purple plague (AuAl2) by revTPSS -> atomic volume 18.1 A^3/atom [expt.: volume = 18.00 Å³/atom (diffraction)]
rock-salt ZrN in Fm-3m by r²SCAN -> transport spin polarisation Pt (negative for minority spin) 0.00 %, lowest plasma frequency ωp along any direction 8.93 eV, highest Drude plasma frequency along any direction 8.93 eV, ρ × λ 6.7 10⁻¹⁶ Ω m², ρλ along the best axis 6.7 10⁻¹⁶ Ω m², ρ0λ along the worst transport axis 6.7 10⁻¹⁶ Ω m²
As6 Ba2 Cu7 O24 in P-1 by r²SCAN+U -> ρ 5.13 g cm⁻³, decomposition energy (negative if stable) -3 meV/atom
LuInO3 in P63cm by r²SCAN -> atomic volume 13.6 A^3/atom
Zr8C4N3 in C2/m by r²SCAN, with independent particles -> thin-film extinction coefficient (k) at λ = 365 nm 1.61, film n at 365 nm 2.46
Ag2 Cd1 Ge1 S3 Se1 in Cm by r²SCAN+rVV10 -> bulk modulus B 58 GPa
Ca1 Hf1 O3 in R3c by r²SCAN -> r2SCAN phonon thermal conductivity in the a direction at 600 K from Boltzmann transport theory 4.16 W/mK, κL along b at 600 K (r2SCAN, phonon BTE) 4.16 W/mK, lattice thermal conductivity along [001] at 600 K obtained by solving the BTE with r2SCAN force constants 4.11 W/mK, phonon mean free path at 50% cumulative lattice thermal conductivity at 600 K (BTE, r2SCAN) 26.5 nm, directionally averaged lattice thermal conductivity κl at 600 K for a monoisotopic composition (Peierls–Boltzmann equation, r2SCAN) 4.15 W/mK, four-phonon contribution to the total scattering rate of heat-carrying phonons at 600 K (BTE, r2SCAN) 7.9 %
As3 In4 S1 in I-42m, (111)-oriented surface by r²SCAN+rVV10 -> surface energy 0.43 J m⁻²
Ba2 Ca1 P2 in Cmc2_1, temperature: 300 by HSE -> lattice thermal conductivity along the most conductive direction at 300 K from the Boltzmann transport equation with HSE06 2.19 W/mK, average lattice thermal conductivity without isotope scattering at 300 K from the Boltzmann transport equation using HSE06 1.82 W/mK, fractional four-phonon scattering rate Γ4/Γ_tot of heat-carrying phonons at 300 K from the HSE06 Boltzmann transport equation (BTE) 6.7 %, mean free path above which phonons carry half of the heat at 300 K (Boltzmann transport, HSE06) 42.3 nm, phonon thermal conductivity along a at 300 K from the BTE with HSE06 force constants 2.19 W/mK, BTE-calculated LTC along the b axis at 300 K using HSE06 1.58 W/mK
In5 K1 S8 in Cm by r²SCAN+rVV10, without spin-orbit coupling, averaged at 300 K, over all directions -> avg. mh* 1.09 m₀
In3 O4 in Fd-3m by r²SCAN, with independent particles -> thin-film extinction coefficient (k) at λ = 248 nm 0.67, film n at 248 nm 2.00
Ta5Ge3B in P63/mcm by r²SCAN, for the best-conducting or the mean polarisation (remark: above a zero of ε1 at 1.31 eV that is too damped to count) -> lowest plasmon energy (best-conducting or mean polarization) 21.74 eV